compound  symmetry  lab value  method  result
elpasolite Rb2KScF6  Fm-3m  volume 18.34 Å³/atom (300 K, diffraction)  r2SCAN  V/N 18.4 Å³/atom
LaScSi₂O₇  C2  -  HSE06  calculated minimum direct energy gap 6.763 eV